La4AuGa (P4/mmm) | SG4 | volume per atom 27.5 Å^3/atom
B4Al2PSb5 (P3m1) | OFR2 | volume per atom 20.1 Å^3/atom
ScZrN2 (C2/m) | DFT (r2SCAN) | volume per atom 11.7 Å^3/atom
Ag3AuSe2 (R32) | DFT (r2SCAN) | volume per atom 25.7 Å^3/atom; vs observed: Ag3AuSe2 (I4132): volume 20.52 Å³/atom (diffraction)